Calculated properties

CuInSe2 (space group P3m1), +2% biaxial strain in (0001), no Poisson relaxation by PBEsol => lowest Γ-point phonon frequency excluding acoustic modes (imaginary reported as negative) 35.80 1/cm
Sr2BiNbO6 (space group Pmm2), at a pressure of 12 GPa by PBEsol => volume 14.3 Å3/atom
FeNiP2Br2 (space group Pm), -2.4% equibiaxial strain in (001) by PBEsol => distance from P to its farthest first-shell neighbor 2.219 angstrom, strain perpendicular to the (001) plane 1.471 %
GeF2 (space group Pnma) by rev-vdW-DF2 => cell parameter a 8.338 angstrom, unit-cell edge length b 5.310 angstrom, c-axis length 4.328 angstrom, crystal density 3.835 g/cm³, average nearest-neighbour interatomic distance 1.904 angstrom, shortest F–neighbor distance in the first coordination shell 1.859 angstrom [measured: GeF2 (orthorhombic, P212121): density 3.64 g/cm³ (298 K)]
β-NaS, +3% equibiaxial strain in (11-20) by PBE+D3 => volume 23.0 Å3/atom [measured: unstrained NaS (R-3m): volume 26.23 Å³/atom (diffraction)]
Fe2Co2PtAu3 (space group P4mm) by MACE-MPA-0 (machine-learned potential) (remark: without LO-TO splitting) => highest-frequency Γ mode without LO–TO splitting 201 1/cm
cubic perovskite PbSnO3, at a pressure of 5 GPa by r²SCAN => theoretical E_gap 2.59 eV [measured: PbSnO3 (Fd-3m) at ambient pressure: band gap 2.8 eV (powder, UV-vis diffuse reflectance)]
CaV2B2O7 (space group R-3c) by PBE+U => E_form -2.81 eV atom⁻¹
IrAl (space group Pm-3m), at the lattice parameters of FeAl by vdW-DF-cx => theoretical E_gap 0.00 eV
CsNS (space group Amm2) by r2SCAN+D4 => E_form -0.06 eV atom⁻¹
Fe7PtPd6 (space group P4/mmm), -0.75% equibiaxial strain in (001) by PBEsol => strain perpendicular to the (001) plane 0.791 %
GeScSb3S7 (space group P3m1), uniaxial strain ε = -1% along [0001] by r2SCAN+rVV10 => energy relative to the unstrained structure 0.298 meV per atom, uniaxial stress (+ tensile, − compressive) -0.427 GPa
Ba2MnNiO6 (space group P4/mmm) by revPBE (remark: doubtful: it includes the strain energy of another functional's geometry) => E_form -1.84 eV atom⁻¹
VSnS4 (space group P-3m1), +2% [1-100] uniaxial strain, lateral dimensions fixed by PBE+D3(BJ) => density of states within about 0.2 eV of the Fermi energy 0.346 states/eV per atom, degree of spin polarisation around E_F 89.45 %, maximum spin magnetic moment on a single atom 1.141 μB, energy relative to the unstrained structure 3.127 meV per atom, uniaxial stress (+ tensile, − compressive) 2.504 GPa
Mn2CoAgSb2 (space group R3m), -2% uniaxial strain along [11-20] by PBE => mean lateral strain ε_lat 0.789 %
Ga3Al2As4Sb (space group R3m), -0.8% equibiaxial strain in (0001) by GFN1-xTB (tight binding) => volume 23.7 Å3/atom
GaTaC2 (space group P63mc) by PET-OMat-S (machine-learned potential) => bulk modulus 152 GPa
Ga4SbP3 (space group P-43m), at the lattice parameters of Al4SbP3 by GFN1-xTB (tight binding) => Hill-averaged shear modulus G_H 32.88 GPa, modulus of elasticity (Hill average) 88.69 GPa, elastic tensor component C11 127.2 GPa, elastic tensor component C12 82.75 GPa, elastic tensor component C44 42.73 GPa, Poisson's ratio (Voigt–Reuss–Hill average) 0.348
Lu2C2O7 (space group C2/m) by HSE06@PBE => theoretical E_gap 6.13 eV
In4Te2SeS (space group P3m1), -1.5% equibiaxial strain in (0001) by SevenNet-l3i5+D3(BJ) (machine-learned potential) => volume 31.5 Å3/atom
VAsBr, sheet, on the lattice of TaAsBr by PBEsol => average nearest-neighbour interatomic distance 2.513 angstrom, vertical height h between the lowest and highest atoms 3.143 angstrom, mean distance d_avg of the 6 nearest atoms from the V site 2.533 angstrom
cubic Li3Bi by rVV10 => volume 19.1 Å3/atom
wurtzite InN (space group P63mc) by r²SCAN => bulk modulus 140 GPa [measured: bulk modulus 125.5 GPa (wurtzite, X-ray diffraction)]
rutile NbO2 by r²SCAN => volume 11.8 Å3/atom [measured: NbO2 (I41/a): volume 11.69 Å³/atom (diffraction)]
AlBSb2 (space group P-3m1) by LDA => density of states within about 0.2 eV of the Fermi energy 0.395 states/eV per atom
W2Mo (space group P-3m1), -1.5% equibiaxial strain in (0001) by PBEsol => lowest Γ-point phonon frequency excluding acoustic modes (imaginary reported as negative) 167.2 1/cm
B2HfO5 (space group P21/c) by HSE06@PBE => theoretical lowest direct bandgap 6.599 eV
3C-SiC (space group F-43m), +1.5% biaxial strain in the (110) plane by Vashishta (force field) => volume 10.6 Å3/atom [measured: unstrained SiC (F-43m): volume 10.35 Å³/atom (diffraction)]
Rb4SnO4 (space group P-1), +3% uniaxial strain along [100] by PBE => distance from Rb to its farthest first-shell neighbor 3.543 angstrom, mean lateral strain ε_lat -0.943 %
TaMoW2CN3 (space group P3m1) by SevenNet-l3i5 (machine-learned potential) => E_form -0.31 eV atom⁻¹
Y2Sc5InN8 (space group Cmmm), strained +2.25% in shear between [010] and [001] by HSE06 => theoretical lowest direct bandgap 1.451 eV
alpha-GaN by PBE => volume 12.2 Å3/atom [measured: volume 11.52 Å³/atom (diffraction)]